With PBEsol, we obtain for Pb₄STe₃ in P4/mmm (+1% uniaxial strain along [001]) an energy relative to the unstrained cell of 1.204 meV/atom and a uniaxial stress, positive in tension of 1.217 GPa.
Calculations on ZnS in P63mc (at 5 GPa) with r2SCAN yield a change in volume of -5.459 %.
With HSE06, we obtain for Al₅Zn in Cmmm a density of states within about 0.2 eV of the Fermi level of 0.269 states/eV per atom.
Calculations on PtNiCoTa in F-43m with r2SCAN yield a density of 15.56 g/cm³, a mean distance to the nearest neighbour of 2.577 Å, a lattice constant a of 5.951 Å and a mean distance from the Pt site to its 8 nearest neighbours of 2.577 Å.
Calculations on Mo₃ZrSe₂Te₆ in P3m1 with r²SCAN+rVV10 yield an energy of formation of -0.5 eV/atom.
With rSCAN, we obtain for MoWSi₄C₆ in P3m1 (remark: doubtful: it includes the strain energy of another functional's geometry) an energy of formation of 0.1 eV/atom.
With r2SCAN, we obtain for Zn2OCl2 in Fddd (+0.5% uniaxial strain along [001]) a calculated band gap of 3.0 eV.
Calculations on GeSi₅ in C222 with PBEsol yield a mean electron mass of 0.32 m_e.
Calculations on GeTiSe₃ in R-3 with r²SCAN+D3(BJ) yield an energy of formation of -0.8 eV/atom.
Calculations on ZnCaGe in P6₃/mmc with SevenNet-l3i5 (machine-learned potential) yield an energy of formation of -0.5 eV/atom.
Calculations on H8Zn3P2O12 in P21/c with r2SCAN (remark: without LO-TO splitting) yield a top optical phonon of 3338 cm-1.
With MACE-MPA-0 (machine-learned potential), we obtain for InCuAg₂ in P4/mmm an elastic constant C44 of 27.43 GPa, a Poisson's ratio (Hill average) of 0.375, a longitudinal speed of sound in a polycrystal of 3.418 km/s, a transverse speed of sound in a polycrystal of 1.527 km/s and an elastic Debye temperature of 197.6 K.
With r2SCAN, we obtain for SnTe₂ in Pnnm a calculated band gap of 0.0 eV.
With PET-OMat-S (machine-learned potential), we obtain for Ag2MgSiTe4 in I-4 an elastic constant C44 of 19.79 GPa, a Poisson's ratio (Hill average) of 0.334, a longitudinal speed of sound in a polycrystal of 3.386 km/s, a transverse speed of sound in a polycrystal of 1.692 km/s and an elastic Debye temperature of 178.1 K.
With PBEsol, we obtain for Nb₆TaZr in Amm2 a volume of 18 Å³/atom.
Calculations on In2Si2O7 in Fd-3m (-1% biaxial strain in the (001) plane) with GAM yield a volume of 10 Å³/atom. Measurements on unstrained In2Si2O7 (C2/m) find a volume of 11.89 Å³/atom (300 K, diffraction).
With LDA, we obtain for Sn₆Ag₂AuPd in P2 (+0.8% uniaxial strain along [100]) a density of states within about 0.2 eV of the Fermi level of 0.402 states/eV per atom.
With HSE06+D3(BJ), we obtain for TiZrHfS₆ in Cm a calculated smallest direct gap of 1.342 eV.
Calculations on Cu₂Rh₄Sc₂B in I4/mmm with LDA yield a density of states within about 0.2 eV of the Fermi level of 0.287 states/eV per atom.
With PBEsol, we obtain for Zn₆IrSrBa in P3m1 a volume of 20 Å³/atom.
With r2SCAN, we obtain for Ti₂CaBaO₆ in Amm2 (-1.5% biaxial strain in the (010) plane) a volume of 12 Å³/atom.
Calculations on RuCs₂F₆ in P-3m1 with mBEEF yield a net moment of 0.2 μB/atom.
With PBEsol, we obtain for IrFeZr₂ in P4/mmm (remark: doubtful) a magnetocrystalline anisotropy (positive for an easy axis) of -0.064 meV/atom and a magnetocrystalline anisotropy per volume (positive for an easy axis) of -0.616 MJ/m³.
Calculations on Mn₂S₃ in R-3c (at 3 GPa) with r2SCAN yield a density of states within about 0.2 eV of the Fermi level of 0.430 states/eV per atom and a largest spin moment on one atom of 2.761 μB.
With r2SCAN, we obtain for VAlO₃ in C2/m (spins up-up-down) a net moment of 0.1 μB/atom.
Calculations on Cd5Cu in P4/mmm with r2SCAN yield an energy of formation of 0.1 eV/atom.
Calculations on Co2Ni2GeSi in P4mm with PBEsol yield an elastic constant C13 of 160.3 GPa, an elastic constant C33 of 346.2 GPa, an elastic constant C44 of 39.70 GPa, a largest spin moment on one atom of 0.389 μB and a Poisson's ratio (Hill average) of 0.387.
With r2SCAN, we obtain for RbAuTeSe2 in C2/c (remark: without LO-TO splitting) a top optical phonon of 230 cm-1.
With PET-OMat-S+D3(BJ) (machine-learned potential), we obtain for In5SnSb2AsTe in P1 (+3% biaxial strain in the (001) plane) an energy relative to the unstrained cell of 10.54 meV/atom and a mean in-plane stress, positive in tension of 1.674 GPa.
Calculations on SnSb2Te4 in R-3m (at 3 GPa) with r²SCAN+rVV10 (remark: doubtful: the gap is so narrow that the bands may be crossed or inverted) yield a calculated smallest direct gap of 0.033 eV.
Calculations on TiFe2Ga in Fm-3m (+0.75% biaxial strain in the (001) plane) with PBEsol yield a volume of 12 Å³/atom. Experiment gives unstrained TiFe2Ga (Fm-3m) a volume of 12.54 Å³/atom (diffraction).
Calculations on AlInCl6 in C2/c with rev-vdW-DF2 yield a volume of 24 Å³/atom.